{"compound": "1T-TaSe2", "system": "(0001) biaxial strain, ε∥ = +2%, ε⊥ = 0", "method": "LDA", "electronic density of states near the Fermi level (within about 0.2 eV) [states/eV per atom]": 0.528, "mean Fermi velocity ⟨vF⟩ [10⁵ m/s]": 5.205, "strain energy [meV per atom]": 8.722, "mean in-plane stress σ∥ (positive = tensile) [GPa]": 3.411}
{"compound": "rock-salt CsF", "space_group": "Fm-3m", "system": "+3% biaxial strain in the (001) plane", "method": "PBEsol", "remark": "without LO-TO splitting", "highest-frequency Γ mode without LO–TO splitting [cm-1]": 139, "lab value": "CsF (Fm-3m): highest zone-centre phonon = 127 cm⁻¹ (film, far-infrared transmission)"}